Simulation summary

With DFT-HSE06, we obtain for Ta3Ru (P4/mmm) a calculated band gap of 0.00 eV. With revTPSS, we obtain for Ni₇PtSi₈ (Cm) a calculated band gap of 0.00 eV. Calculations on CrSiTe₃ (R3̄) with mBJ yield a calculated band gap of 0.96 eV. When CrSiTe3 (R-3) is measured, the band gap is 0.4 eV (layered rhombohedral R-3, single crystal, 300 K, UV-visible absorption). Calculations on ZnS (P3m1) (-2% biaxial strain in the (10-10) plane) with DFT-HSE06 yield a calculated band gap of 3.45 eV. In experiments on unstrained ZnS (sphalerite, F-43m), the band gap is 3.6 eV. With DFT-HSE06, we obtain for Rh5TlAl4 (P4/mmm) a calculated band gap of 0.00 eV. With DFT-r2SCAN, we obtain for AlCu₄Y₅ (P4/mmm) (in the unit cell of Sc₅Cu₄Al) a calculated band gap of 0.00 eV. Calculations on Al₆PtNi₃La (Amm2) (in the unit cell of LaNi₃PtGa₆) with r2SCAN-L yield a calculated band gap of 0.00 eV. With DFT-HSE06, we obtain for HfCo₂Si₂ (I4/mmm) (uniaxial strain ε = +1% along [110]) a calculated band gap of 0.00 eV. With DFT-HSE06, we obtain for AuAgRb₂Cs₂P₂ (C2) (sheared by +2.4% between the [010] and [100] axes) a calculated band gap of 1.62 eV. Calculations on InScSe₂ (R3̄m) (in the unit cell of DyInSe₂) with DFT-HSE06 yield a calculated band gap of 0.91 eV. Calculations on NbSc₄P₅ (Immm) with DFT-HSE06 yield a calculated band gap of 0.00 eV. With BLYP, we obtain for Ga₂ZnCuAu₄ (P4/mmm) a calculated band gap of 0.00 eV. Calculations on OCl2 (I41/amd) (at 0.5 GPa) with B3LYP yield a calculated band gap of 3.03 eV. With DFT-HSE06, we obtain for Pd₃ScCd₂ (P4/mmm) (in the unit cell of Mg₂ScPd₃) a calculated band gap of 0.00 eV. Calculations on SnV₂O₆ (C2/c) with DFT-PBEsol yield a calculated band gap of 0.34 eV. With DFT-r2SCAN, we obtain for Ti5Pt3 (P-4m2) a calculated band gap of 0.00 eV. Calculations on Ge₂H₈N₂ (P2₁/c) (at 2 GPa) with GW (G₀W₀@HSE06) yield a calculated band gap of 5.18 eV. Calculations on Zn₃NiY₂ (Pmm2) with DFT-PBEsol yield a calculated band gap of 0.00 eV. With DFT-r2SCAN, we obtain for MnSrO₃ (R3̄c) (AFM, alternating (0001) planes) a calculated band gap of 0.93 eV. In the lab, MnSrO3 (4H hexagonal perovskite, P63/mmc) shows a band gap of 2.5 eV (film, UV-Vis transmission). Calculations on Sr₂OPo (P4/nmm) with DFT-HSE06 yield a calculated band gap of 2.64 eV. With r2SCANh, we obtain for stannite-type ZnCu₂GeTe₄ (remark: doubtful) a calculated band gap of 0.34 eV. With DFT-HSE06, we obtain for Al₅NPAs₃ (Imm2) a calculated band gap of 1.76 eV. Calculations on Co₂Fe₃ (C2/c) with DFT-HSE06 yield a calculated band gap of 0.00 eV. Calculations on ordered Al₃Te₃.₅Se₀.₅ (Pm) (at 1.5 GPa) with rev-vdW-DF2 yield a calculated band gap of 0.00 eV.